Simulation summary

- BaPBr (space group Cc, No. 9): PBEsol crystallographic density D_x 4.347 g/cc, nearest-neighbor distance averaged over all atoms 2.703 Å, lattice parameter a 9.493 Å, b-axis length 4.822 Å, c-axis lattice parameter 9.299 Å, β (conventional cell) 117.0 deg
- AlBSb₂ (space group P4̄m2, No. 115): PBE formation energy per atom 0.28 eV/atom
- ZrAsBr, sheet, two layers, parallel, As over Br: PBE+D3(BJ) (remark: doubtful) E_vac − E_VBM 4.74 eV
- Bi2Te3, sheet: PBE+D3(BJ) lattice parameter a 4.339 Å, nearest-neighbor distance averaged over all atoms 3.089 Å, z_max − z_min of the atomic positions 7.578 Å
- mercury lead magnesium selenide (HgPbMg₂Se₄) (space group P3m1, No. 156), superlattice, 1/1 stacking: HSE06@PBE calculated band gap 1.60 eV
- hcp Ag (space group P63/mmc): PBE DOS near E_F (about ±0.4 eV) 0.280 states/eV per atom, direction-averaged Drude plasma frequency 8.921 eV, ab-plane unscreened plasma frequency 8.947 eV, c-axis Drude plasma frequency 8.870 eV, c-axis resistivity–mean free path product 9.069 10⁻¹⁶ Ω m²; vs measured: Ag (Fm-3m): plasma energy = 9.2 eV (optical constants), plasma energy = 9.01 eV (Drude fit by eye to infrared optical constants)
- TaNbS₂Se₂ (space group P3m1, No. 156), superlattice, 2/2 stacking: SCAN (remark: doubtful) DOS near E_F (about ±0.4 eV) 0.645 states/eV per atom
- TaMo (space group Pm-3m), 1 + 1 superlattice: SCAN average volume per atom 16.4 Å3/atom
- intermetallic MoRu₂Co (space group P6̄m2, No. 187): LDA magnetization M 0.24 μB/atom
- Bi₄O₄TeS (space group P4/nmm, No. 129), superlattice, 2/2 stacking: PBEsol DOS near E_F (about ±0.4 eV) 0.055 states/eV per atom
- BiSbSe₂Te, 2D sheet, bilayer, 180° twist, Se on top of Sb: PBE+D3(BJ) lattice parameter a 4.141 Å, nearest-neighbor distance averaged over all atoms 2.897 Å, z_max − z_min of the atomic positions 17.06 Å, spacing d between monolayer centers in the bilayer 9.824 Å
- aluminum yttrium oxide (AlYO₃) (space group R3̄c, No. 167): HSE06@PBE calculated band gap 7.05 eV
- intermetallic AgCuNiIn (space group P4/mmm, No. 123), superlattice, 1/1 stacking: PBE crystallographic density D_x 9.296 g/cc, nearest-neighbor distance averaged over all atoms 2.717 Å, lattice parameter a 4.107 Å, c-axis lattice parameter 7.306 Å, mean nearest-neighbour (NN) distance of copper for a coordination number of 12 2.823 Å, mean nearest-neighbour (NN) distance of nickel for a coordination number of 12 2.778 Å
- PtSSe, 2D sheet: PBE (remark: doubtful) E_vac − E_VBM 5.51 eV
- tungsten sulfide (WS₂), 2D sheet, bilayer, parallel stacking, S over W: rev-vdW-DF2 (remark: doubtful) electron affinity 4.13 eV
- Pt2SSeTe2 (space group P3m1): PBE+D3(BJ) average volume per atom 21.1 Å3/atom
- BaPbHfSnO₆ (space group P4/mmm, No. 123), superlattice, 2/2 stacking: PBEsol formation energy per atom -2.49 eV/atom
- tantalum molybdenum tungsten nitride (Ta₂MoWN₄) (space group P6̄m2, No. 187), superlattice, 1/1 stacking: PW91 calculated band gap 0.00 eV
- intermetallic Sc₂Ag₄MgAl (space group P4/mmm, No. 123), superlattice, 1/1 stacking: PBE (remark: doubtful: it includes the strain energy of another functional's geometry) formation energy per atom -0.31 eV/atom
- Cd₂AsBr, 2D sheet: r2SCAN (remark: doubtful: it includes the strain energy of another functional's geometry) formation energy per atom -0.44 eV/atom
- AgYTe2 (space group I-42d): HSE06@PBE calculated band gap 2.41 eV
- iron manganese boride (FeMnB₂) (space group Pmn2₁, No. 31): PBE DOS near E_F (about ±0.4 eV) 0.580 states/eV per atom, electron spin polarization in an energy window around E_F -41.27 %, maximum local spin moment 1.822 μ_B
- Bi2Se3, sheet, two layers, parallel, Se over Se: PBE+D3(BJ) E_vac − E_VBM 5.65 eV
- SrBaZr2O6 (space group P4/mmm): MACE-MPA-0 (machine-learned potential) average volume per atom 15.1 Å3/atom
- MoWSi₂C₄ (space group P3m1, No. 156), superlattice, 2/2 stacking: MACE-MPA-0 (machine-learned potential) average volume per atom 11.6 Å3/atom
- Ag₂Cu₂NiPdSn₂ (space group Pm, No. 6), superlattice, 1/1 stacking: PBE (remark: doubtful: it includes the strain energy of another functional's geometry) formation energy per atom -0.03 eV/atom
- iron iodide (FeI₂), 2D sheet: rev-vdW-DF2 DOS near E_F (about ±0.2 eV) 1.105 states/eV per atom, electron spin polarization in an energy window around E_F -96.80 %, maximum local spin moment 3.362 μ_B
- Al₂SeS, 2D sheet, bilayer, 180° twist, Se on top of S: PBE+D3(BJ) lattice parameter a 3.635 Å, nearest-neighbor distance averaged over all atoms 2.383 Å, z_max − z_min of the atomic positions 13.37 Å, spacing d between monolayer centers in the bilayer 8.546 Å
- intermetallic BaSrAl₈ (space group P4/mmm, No. 123), superlattice, 1/1 stacking: PET-OMAD-S (machine-learned potential) average volume per atom 22.3 Å3/atom
- ZrS2, sheet: r2SCAN (remark: doubtful: it includes the strain energy of another functional's geometry) formation energy per atom -1.79 eV/atom
- CdMg3S4 (space group Cm): r2SCAN crystallographic density D_x 2.796 g/cc, nearest-neighbor distance averaged over all atoms 2.458 Å, lattice parameter a 14.84 Å, b-axis length 4.057 Å, c-axis lattice parameter 7.017 Å, β (conventional cell) 118.2 deg
- BaSrCa₂N₂Cl₂ (space group R3m, No. 160), superlattice, 1/1 stacking: PET-MAD-S 1.6+D3(BJ) (machine-learned potential) G_H 36.41 GPa, Young's modulus E in the Hill approximation 89.42 GPa, stiffness matrix element C11 102.7 GPa, stiffness matrix element C12 31.08 GPa, stiffness matrix element C13 29.72 GPa, stiffness matrix element C33 107.0 GPa